Calculated properties

* Bi2Sn2Te5 (space group P-3m1): HSE06+D3 theoretical electronic band gap 0.48 eV
* Rh₃Ge₅ (space group P2₁/c): HSE06 hybrid DFT theoretical electronic band gap 0.19 eV
* CsCd₄As₃ (space group P4/mmm): evGW0 theoretical electronic band gap 0.94 eV
* rhombohedral BiAlO3 (space group R3c): r2SCAN meta-GGA theoretical electronic band gap 3.45 eV
* Y₃MoO₆ (space group R3̄): r²SCAN+U theoretical electronic band gap 3.35 eV
* ullmannite-type BiIrSe: r²SCAN+rVV10 theoretical electronic band gap 0.83 eV
* GdMgScO₄ (space group Pnma): HSE06 hybrid DFT theoretical electronic band gap 4.66 eV
* Sr₄BiAsO (space group I4mm): HSE06 hybrid DFT theoretical electronic band gap 1.66 eV
* Lu₂O₂Se (space group P3̄m1): G0W0 with spin-orbit coupling theoretical electronic band gap 3.49 eV
* MgInBr3 (space group Pnma): HSE06+D3 theoretical electronic band gap 2.34 eV
* InAl3P4 (space group P-43m): r2SCAN meta-GGA theoretical electronic band gap 2.05 eV
* Y₃AlS₆ (space group Cmc2₁): r²SCAN+rVV10 theoretical electronic band gap 2.58 eV
* BaBi₂Nb₂O₉ (space group Fmm2): HSE06 hybrid DFT theoretical electronic band gap 3.82 eV; vs experimental value: BaBi2Nb2O9 (I4/mmm): band gap 3.3 eV (powder, UV-visible absorption edge)
* ordered ZnSe₀.₈S₀.₂ (space group R3m): HSE06 hybrid DFT theoretical electronic band gap 2.50 eV; vs experimental value: ZnSe0.8S0.2 (P63mc): band gap 2.84 eV (nanostructure, UV-vis absorption edge)
* ordered Sn₀.₂₅Si₀.₇₅Te (space group R3m): HSE06 hybrid DFT theoretical electronic band gap 0.26 eV
* Dy4GaS2 (space group Cmcm): r2SCAN meta-GGA (remark: 4f levels left out) theoretical electronic band gap 0.00 eV
* ScInTe₃ (space group R3c): r²SCAN+rVV10 theoretical electronic band gap 0.78 eV
* α-Hf₂O(PO₄)₂: HSE06 hybrid DFT theoretical electronic band gap 6.78 eV
* LiCuO (space group I4/mmm): HSE06 hybrid DFT theoretical electronic band gap 2.43 eV
* MgGa2Se2S2 (space group R-3m): HSE06+D3 theoretical electronic band gap 2.51 eV
* gamma-tungsten oxide (W₁₈O₄₉): HSE06 hybrid DFT theoretical electronic band gap 0.00 eV
* ordered Ga₀.₂₅Al₀.₇₅N (space group Cm): DD-RSH-CAM with spin-orbit coupling theoretical electronic band gap 5.65 eV; vs experimental value: Ga0.25Al0.75N (alloy, wurtzite, P63mc): band gap 5.25 eV (film, 300 K, deep-UV photoluminescence)
* Ba2MnTe3 (space group Pnma): HSE06 hybrid DFT theoretical electronic band gap 2.06 eV
* YGe₃ (space group Cmcm): r2SCAN meta-GGA theoretical electronic band gap 0.00 eV